{"formula": "hexagonal Fe₃Sn₂Ge", "sg": "P6/mmm, #191", "case": "collinear up-up-down state", "xc": "LDA", "spin polarization near the Fermi level [%]": 7.61, "largest atomic spin magnetic moment [Bohr magnetons]": 1.334}
{"formula": "orthorhombic CaV₂O₄", "sg": "Pnma, #62", "xc": "optB88-vdW", "spin polarization near the Fermi level [%]": 95.90, "largest atomic spin magnetic moment [Bohr magnetons]": 1.856, "measured": "ordered moment = 1.06 μB (for V, at 4.2 K, by neutron diffraction, on a polycrystal)"}
{"formula": "Mo4GaTe4Se4", "sg": "F-43m", "case": "-1.5% biaxial strain in the (001) plane", "xc": "TM", "remark": "doubtful: the smearing may have much effect on the result", "spin polarization near the Fermi level [%]": -11.87, "largest atomic spin magnetic moment [Bohr magnetons]": 0.188}
{"formula": "tetragonal Nd₂MnO₄", "sg": "I4/mmm, #139", "xc": "PBEsol", "spin polarization near the Fermi level [%]": 78.56}